Simulation summary

crystal, symmetry, system, theory, volume per atom [Å³ per atom], experiment
TaVSe5, I4mm, at 1 GPa, PET-OMat-S (machine-learned potential), 37, -
SiTe6W6Zn, P-6, -, PET-OMAD-S (machine-learned potential), 22, -
Ge3Ni2Pt2Si, Pm, -3% (001) biaxial strain, DFT-PBEsol, 14, -
AgCu2Ni, F-43m, -, SevenNet-0 (machine-learned potential), 13, -
alpha-GeTe, -, +0.8% (11-20) biaxial strain, CHGNet 0.3.0 (machine-learned potential), 27, unstrained GeTe (Fm-3m): volume = 27.27 Å³/atom (diffraction)
O6SnWYb, P4mm, at 9 GPa, DFT-PBEsol, 13, -
CrHgO4Sb, Pnma, -, PBE+U, 17, -
Ni4AgZn5, P4/mmm, +0.75% uniaxial strain along [110], PET-OMat-S (machine-learned potential), 13, -